Bi2 Ca1 Mg2 (space group P-3m1) was studied in HSE06 with spin–orbit coupling, where its smallest eigenvalue of the electron effective-mass tensor equals 0.20 mₑ, its largest principal electron effective mass equals 0.62 mₑ, its conduction-band density-of-states effective mass equals 0.45 mₑ, its conduction band effective density of states N_c at 300 K equals 7.5e+18 per cm³, its hole effective mass equals 0.21 mₑ and its minimum hole effective mass over all directions equals 0.10 mₑ. Measurements on it find a hole mass of 0.46 m_e (single crystal, density-of-states mass from room-temperature Seebeck and Hall data).

Within HSE06 with spin–orbit coupling, Ba5P4 (space group Cmce) is found to have a smallest eigenvalue of the electron effective-mass tensor of 1.3 mₑ, a largest principal electron effective mass of 7.8 mₑ, a conduction-band density-of-states effective mass of 5.6 mₑ, a conduction band effective density of states N_c at 300 K of 3.3e+20 per cm³, a hole effective mass of 0.81 mₑ and a minimum hole effective mass over all directions of 0.44 mₑ.

Within HSE06 with spin–orbit coupling, Bi4As2S3 (space group P-3m1) is found to have a smallest eigenvalue of the electron effective-mass tensor of 0.15 mₑ, a largest principal electron effective mass of 1.9 mₑ, a conduction-band density-of-states effective mass of 0.26 mₑ, a conduction band effective density of states N_c at 300 K of 3.2e+18 per cm³, a hole effective mass of 0.29 mₑ and a minimum hole effective mass over all directions of 0.20 mₑ.

Ag1 Cd2 Ga1 O4 (space group I-42m) was studied in HSE06 with spin–orbit coupling, where its smallest eigenvalue of the electron effective-mass tensor equals 0.21 mₑ, its largest principal electron effective mass equals 0.23 mₑ, its conduction-band density-of-states effective mass equals 0.22 mₑ, its conduction band effective density of states N_c at 300 K equals 2.5e+18 per cm³, its hole effective mass equals 3.0 mₑ and its minimum hole effective mass over all directions equals 2.1 mₑ.

Within HSE06, La5 O7 Se6 V3 (space group Pmmn) is found to have a smallest eigenvalue of the electron effective-mass tensor of 8.2 mₑ, a conduction-band density-of-states effective mass of 4.9 mₑ, a conduction band effective density of states N_c at 300 K of 2.7e+20 per cm³, a hole effective mass of 12 mₑ, a minimum hole effective mass over all directions of 4.8 mₑ and a hole DOS effective mass of 4.2 mₑ.

Within HSE06, MgIrO4 (space group P21/c) is found to have a smallest eigenvalue of the electron effective-mass tensor of 0.52 mₑ, a largest principal electron effective mass of 11 mₑ, a conduction-band density-of-states effective mass of 2.0 mₑ, a conduction band effective density of states N_c at 300 K of 7.2e+19 per cm³, a hole effective mass of 1.5 mₑ and a minimum hole effective mass over all directions of 0.93 mₑ.

Within HSE06, O12 Ta1 Ti5 (space group C2/m) is found to have a smallest eigenvalue of the electron effective-mass tensor of 0.95 mₑ, a largest principal electron effective mass of 1.4 mₑ, a conduction-band density-of-states effective mass of 1.4 mₑ, a conduction band effective density of states N_c at 300 K of 4.3e+19 per cm³, a hole effective mass of 1.6 mₑ and a minimum hole effective mass over all directions of 0.89 mₑ.

Cu5 La5 O13 (space group P4/m) was studied in HSE06, where its smallest eigenvalue of the electron effective-mass tensor equals 1.0 mₑ, its largest principal electron effective mass equals 1.3 mₑ, its conduction-band density-of-states effective mass equals 1.0 mₑ, its conduction band effective density of states N_c at 300 K equals 2.6e+19 per cm³, its hole effective mass equals 1.4 mₑ and its minimum hole effective mass over all directions equals 0.88 mₑ.

Ag6 O8 S1 Si1 (space group I41/amd) was studied in HSE06 with spin–orbit coupling, where its smallest eigenvalue of the electron effective-mass tensor equals 0.50 mₑ, its largest principal electron effective mass equals 0.73 mₑ, its conduction-band density-of-states effective mass equals 0.63 mₑ, its conduction band effective density of states N_c at 300 K equals 1.3e+19 per cm³, its hole effective mass equals 1.3 mₑ and its minimum hole effective mass over all directions equals 1.2 mₑ.

Ba1 Cu1 N1 (space group C2/c) was studied in HSE06 with spin–orbit coupling, where its smallest eigenvalue of the electron effective-mass tensor equals 0.24 mₑ, its largest principal electron effective mass equals 0.48 mₑ, its conduction-band density-of-states effective mass equals 0.31 mₑ, its conduction band effective density of states N_c at 300 K equals 4.3e+18 per cm³, its hole effective mass equals 1.3 mₑ and its minimum hole effective mass over all directions equals 0.85 mₑ.

hexagonal perovskite Ba3MgIr2O9 was studied in HSE06, where its smallest eigenvalue of the electron effective-mass tensor equals 7.1 mₑ, its largest principal electron effective mass equals 23 mₑ, its conduction-band density-of-states effective mass equals 11 mₑ, its conduction band effective density of states N_c at 300 K equals 8.5e+20 per cm³, its hole effective mass equals 8.8 mₑ and its minimum hole effective mass over all directions equals 5.9 mₑ.

gamma-Ti3O5 (space group C2/c) was studied in HSE06, where its smallest eigenvalue of the electron effective-mass tensor equals 1.2 mₑ, its largest principal electron effective mass equals 6.6 mₑ, its conduction-band density-of-states effective mass equals 1.7 mₑ, its conduction band effective density of states N_c at 300 K equals 5.6e+19 per cm³, its hole effective mass equals 1.3 mₑ and its minimum hole effective mass over all directions equals 0.77 mₑ.

Cu2 Hg1 S3 Sn1 Te1 (space group Cm) was studied in HSE06 with spin–orbit coupling, where its smallest eigenvalue of the electron effective-mass tensor equals 0.097 mₑ, its largest principal electron effective mass equals 0.13 mₑ, its conduction-band density-of-states effective mass equals 0.10 mₑ, its conduction band effective density of states N_c at 300 K equals 8.4e+17 per cm³, its hole effective mass equals 0.59 mₑ and its minimum hole effective mass over all directions equals 0.29 mₑ.

Within HSE06 with spin–orbit coupling, Cu1 Ga1 Hg2 Se4 (space group I-4) is found to have a smallest eigenvalue of the electron effective-mass tensor of 0.055 mₑ, a largest principal electron effective mass of 0.057 mₑ, a conduction-band density-of-states effective mass of 0.049 mₑ, a conduction band effective density of states N_c at 300 K of 2.7e+17 per cm³, a hole effective mass of 0.68 mₑ and a minimum hole effective mass over all directions of 0.66 mₑ.

Within HSE06 with spin–orbit coupling, Cu1 P3 Si2 (space group Imm2) is found to have a smallest eigenvalue of the electron effective-mass tensor of 0.15 mₑ, a largest principal electron effective mass of 3.3 mₑ, a conduction-band density-of-states effective mass of 0.82 mₑ, a conduction band effective density of states N_c at 300 K of 1.9e+19 per cm³, a hole effective mass of 0.49 mₑ and a minimum hole effective mass over all directions of 0.21 mₑ.

Within HSE06, Co1 S4 Ti2 (space group C2/m) is found to have a smallest eigenvalue of the electron effective-mass tensor of 0.42 mₑ, a largest principal electron effective mass of 12 mₑ, a conduction-band density-of-states effective mass of 2.1 mₑ, a conduction band effective density of states N_c at 300 K of 7.6e+19 per cm³, a hole effective mass of 0.75 mₑ and a minimum hole effective mass over all directions of 0.40 mₑ.